First-principles data

According to r²SCAN, the 197Au Mössbauer spectrum of Ca2CuAu (Amm2) has an Au quadrupole splitting of 1.79 mm/s, an EFG V$_{zz}$ (Au) of 15.7 ×10²¹ V/m² and an asymmetry parameter of the electric field gradient at Au of 0.71.
At the DD-RSH-CAM level, an antimony vacancy defect in Ba$_3$Sb$_2$O (Pbam) (4h site at (0.11, 0.98, 0.5)) (remark: further charges may be stable) shows a (+/0) charge transition level above the VBM of 0.95 eV and a (+/0) charge transition level below the CBM of 0.16 eV.
At the r²SCAN level, Hf$_3$CuAu$_2$Al$_3$ (P-62m) shows an EFG V$_{zz}$ (Cu) of -0.22 ×10²¹ V/m².
At the HSE06 with spin–orbit coupling level, p-type transport in SrCuNb$_2$O$_6$F (I-4m2) (remark: The holes are so heavy that they may hop rather than move in bands, which the calculation assumes) shows a thermoelectric power (TEP) at 900 K with doping of 1e+18 per cubic centimetre of 2 μV K⁻¹.
According to HSE06 with spin–orbit coupling, p-type transport in Bi$_3$InSn$_2$Se$_8$ (C2/m) has a thermoelectric power (TEP) at 600 K with doping of 1e+19 per cubic centimetre of -48 μV K⁻¹.
At the r²SCAN level, Pb2HgNpO6 (R3) shows an EFG V$_{zz}$ (Hg) of 9.36 ×10²¹ V/m², an asymmetry parameter of the electric field gradient at Hg of 0.00, a magnitude of the Hg quadrupole coupling constant of 87.6 MHz and a Hg NQR frequency ν$_{NQR}$ (highest line) of 43.8 MHz.
According to r2SCAN with HSE06 band edges, titanium at the yttrium position in YF$_3$ (yttrium(III) fluoride) (P6$_3$/m) (growth conditions giving the lowest defect formation energy) (remark: further charges may be stable) has a midgap formation energy of 1.21 eV.
At the r2SCAN with HSE06 band edges level, lithium at the magnesium position in Bi$_2$MgO$_4$ (C2/m) (growth conditions giving the lowest defect formation energy) shows a midgap formation energy of 0.00 eV.
According to HSE06 with spin–orbit coupling, holes in Ca6GeO8 (Fm-3m) has a thermoelectric power (TEP) at 900 K with doping of 1e+18 per cubic centimetre of 858 μV K⁻¹, a thermoelectric power (TEP) at 900 K with doping of 1e+19 per cubic centimetre of 659 μV K⁻¹, a thermoelectric power (TEP) at 900 K with doping of 1e+20 per cubic centimetre of 461 μV K⁻¹ and a thermoelectric power (TEP) at 900 K with doping of 1e+21 per cubic centimetre of 262 μV K⁻¹.
At the r²SCAN level, In6Bi (R-3) shows an energy above the ground-state hull of 52 meV/atom.
According to r²SCAN, ZnIn2TiO6 (R3) has a hole–LO-phonon Fröhlich coupling α$_h$ of 3.28, a stabilisation energy of the hole polaron of 227 meV and a m$_{pol}$ (holes) of 4.1 m₀.
At the HSE06 level, the ZnSnSb$_2$ (100) (I-42d)/CuInTe$_2$ (001) (I-42d) interface, fit 2 (remark: not checked against measurements) shows a ΔE$_v$ (film relative to the substrate) of 0.03 eV and a ΔE$_c$ (film relative to the substrate) of -0.44 eV.
According to r2SCAN+rVV10 with HSE06 band edges, MnSb (10-11) (P6$_3$/mmc) on top of BaH$_2$ (001) (Pnma) (remark: this method failed a lab check: a barrier's change between two metals on one substrate) has an electron injection barrier of 0.65 eV.
At the r²SCAN level, Zr$_3$Rh$_2$IrAl$_3$ (P-62m) shows an EFG V$_{zz}$ (Ir) of 21.0 ×10²¹ V/m², an asymmetry parameter of the electric field gradient at Ir of 0.00, a magnitude of the Ir quadrupole coupling constant of 415 MHz and an Ir NQR frequency ν$_{NQR}$ (highest line) of 208 MHz.
According to DD-RSH-CAM, a vanadium-on-lanthanum antisite defect in monoclinic lanthanum orthovanadate has a (−/2−) charge transition level below the CBM of 1.50 eV.
At the DD-RSH-CAM level, an oxygen vacancy defect in TiGeO$_4$ (Cmmm) (4h site at (0.2, 0, 0.5)) (remark: further charges may be stable) shows a (2+/+) charge transition level below the CBM of 0.29 eV and a (+/0) charge transition level below the CBM of 0.23 eV.
At the r²SCAN level, V2RuBaO8 (No. 12) shows a barium 5p occupation number per atom of 5.9, a mean energy of the filled barium 5p states measured from the valence band edge of -12.03 eV, a ruthenium 4d occupation number per atom of 5.7, a mean energy of the filled ruthenium 4d states measured from the valence band edge of -4.10 eV, a vanadium 3d occupation number per atom of 3.0 and a mean energy of the filled vanadium 3d states measured from the valence band edge of -4.69 eV.
According to r²SCAN, Ni$_3$PdPt$_3$ (R-3) has an EFG V$_{zz}$ (Pt) of -2.78 ×10²¹ V/m² and an asymmetry parameter of the electric field gradient at Pt of 0.45.
According to r²SCAN, La$_2$Ni$_3$PtAs$_4$ (P-4m2) has an energy above the ground-state hull of 38 meV/atom.
According to r2SCAN with HSE06 band edges, aluminum at the titanium position in Ti$_3$Sn$_7$O$_{20}$ (Cmmm) (2a (0, 0, 0), allowed μ$_i$ giving the lowest defect ΔH$_f$) (remark: further charges may be stable) has a formation energy in the 0 charge state with the Fermi level at the valence band maximum of 1.61 eV.
At the HSE06 with spin–orbit coupling level, p-type transport in Cs$_2$Cd(SeO$_3$)$_2$ (R-3m) (remark: The holes are so heavy that they may hop rather than move in bands, which the calculation assumes) shows a maximum S²σ/τ at room temperature of 23 ×10¹⁰ W/(m K² s), a maximum S²σ/τ at 600 K of 23 ×10¹⁰ W/(m K² s) and a maximum S²σ/τ at 900 K of 21 ×10¹⁰ W/(m K² s).
At the r2SCAN with spin–orbit coupling level, Fe$_{13}$Ni$_3$ (Amm2) shows a magnetocrystalline anisotropy constant of 0.16 MJ/m³, a MAE of 0.012 meV per magnetic atom, a μ₀H_K of 0.17 T, a magnetic hardness parameter κ of 0.19 and a BH_max limit of 297 kJ/m³.
According to r2SCAN+rVV10, a Sn (100)/α-silicon nitride-structured Si$_3$N$_4$ (10−10) stack (remark: this method failed its lab check) has a work of separation (WoS) of 1.36 J/m2.
According to G0W0@r2SCAN, plus r2SCAN's shift by spin-orbit coupling, LaOBr (lanthanum oxide bromide) (P4/nmm) (at the r2SCAN geometry) has a calculated band gap of 6.06 eV. When it is measured, the band gap is 5.35 eV (powder, diffuse reflectance).